* TiCuKN₂ (space group P4̄m2, tetragonal): GW (G₀W₀@LDA) theoretical energy band gap 1.65 eV
* GeSe, nanosheet, -0.8% uniaxial strain in its plane, at right angles to a shortest lattice vector: HSE06@PBE (remark: doubtful) IP 6.52 eV
* hexagonal ReB₂ (space group P6₃/mmc, hexagonal): GGA-PBEsol lattice parameter a 2.895 Å, lattice parameter c 7.464 Å, calculated density 12.74 g/cm^3, ⟨dNN⟩ 1.955 Å, shortest Re–neighbor distance in the first coordination shell 2.225 Å, longest Re bond length in the first coordination shell 2.251 Å; vs measured: a = 2.899, c = 7.475 Å (powder, 300 K, X-ray diffraction), density = 12.68 g/cm³ (hexagonal, theoretical density)
* S (space group P3221), at 1.5 GPa: PBE+D3(BJ) average electron effective mass 1.09 m_0
* K₂HF (space group P4/mmm, tetragonal), +1% biaxial strain in the (110) plane: r²SCAN volume per atom 20.5 A^3/atom
* NbTiCrN₃ (space group P3̄m1, trigonal), +1.2% uniaxial strain along [0001]: GGA-PBEsol magnetic moment 0.35 μB/atom
* SnGeSiN₄ (space group Cm, monoclinic), -0.5% biaxial strain in the (001) plane: PET-OMat-S+D3(BJ) (machine-learned potential) strain energy 0.875 meV per atom, mean biaxial stress (tension positive) -2.716 GPa
* InTaO4 (space group P-4m2): SevenNet-0 (machine-learned potential) lowest q = 0 optical phonon frequency ν_opt (minus sign if imaginary) -78.95 1/cm
* AlWN₂ (space group P3m1, trigonal), +2.4% biaxial strain in the (0001) plane, other dimensions held: AM05 density of electronic states g(E) within roughly 0.2 eV on either side of the Fermi level 0.703 states/eV per atom, mean Fermi velocity ⟨vF⟩ 2.370 10⁵ m/s, strain energy 20.09 meV per atom, mean biaxial stress (tension positive) 11.79 GPa
* Ga₃Au (space group Amm2, orthorhombic): MACE-MPA-0 (machine-learned potential) volume per atom 18.8 A^3/atom
* NaCl-type TbN, -1.6% uniaxial strain along [111]: GGA-PBE lattice parameter a 4.893 Å, calculated density 9.809 g/cm^3, ⟨dNN⟩ 2.446 Å, shortest Tb–neighbor distance in the first coordination shell 2.446 Å, longest Tb bond length in the first coordination shell 2.446 Å, mean lateral strain ε_lat 0.324 %; vs measured: unstrained TbN (Fm-3m): a = 4.92 Å; unstrained TbN (cubic, Fm-3m): density = 9.55 g/cm³ (298 K)
* NiCo₄Si₁₀ (space group R3̄m, rhombohedral): MACE-MPA-0 (machine-learned potential) elastic tensor component C44 60.19 GPa, νH 0.337, speed of sound (longitudinal, polycrystalline) 7.571 km/s, vt (polycrystal) 3.751 km/s, Debye temperature from elastic constants 532.6 K
* Ti₃HfN₂ (space group Amm2, orthorhombic), +0.5% biaxial strain in the (010) plane: GGA-PBEsol density of electronic states g(E) within roughly 0.2 eV on either side of the Fermi level 0.482 states/eV per atom, strain energy 0.958 meV per atom, mean biaxial stress (tension positive) 2.421 GPa
* LaBiAl2O6 (space group P-3m1): r²SCAN formation energy -2.68 eV/atom
* Sn₂Ga₃Cu₃ (space group P4mm, tetragonal): PET-OMAD-S (machine-learned potential) volume per atom 17.0 A^3/atom
* heazlewoodite (Ni₃S₂): GGA-PBEsol density of electronic states g(E) within roughly 0.2 eV on either side of the Fermi level 0.413 states/eV per atom
* SnVS₄ (space group P3m1, trigonal), spins ferromagnetic: PBE+D3(BJ) volume per atom 19.8 A^3/atom
* AlCu (space group R-3m), +1% biaxial strain in the (10-10) plane: GGA-PBE density of electronic states g(E) within roughly 0.2 eV on either side of the Fermi level 0.315 states/eV per atom, strain energy 1.041 meV per atom, mean biaxial stress (tension positive) 1.396 GPa
* NiFe₃B₄ (space group Pmn2₁, orthorhombic): GGA-PBEsol volume per atom 7.7 A^3/atom
* Y6AlGaN8 (space group C2/m): GGA-PBE calculated density 5.777 g/cm^3, ⟨dNN⟩ 2.338 Å, lattice parameter a 21.66 Å, b-axis lattice constant 3.381 Å, lattice parameter c 5.850 Å, cell angle beta (conventional cell) 95.09 deg
* demicheleite-(Br) (BiSBr), +3% biaxial strain in the (100) plane: PBE+D3 volume per atom 28.7 A^3/atom; vs measured: unstrained BiSBr (Pnma): volume = 26.00 Å³/atom (diffraction)
* HfSSe, nanosheet: PET-OMat-S (machine-learned potential) (remark: without LO-TO splitting) maximum zone-center phonon frequency (no LO-TO splitting) 300 1/cm
* C15 TaV2 (space group Fd-3m), -1% uniaxial strain along [001]: r²SCAN lowest q = 0 optical phonon frequency ν_opt (minus sign if imaginary) 134.6 1/cm
* ZnHgS₂ (space group P3m1, trigonal), +1% biaxial strain in the (11-20) plane: PET-OMat-S (machine-learned potential) strain energy 1.395 meV per atom, mean biaxial stress (tension positive) 0.957 GPa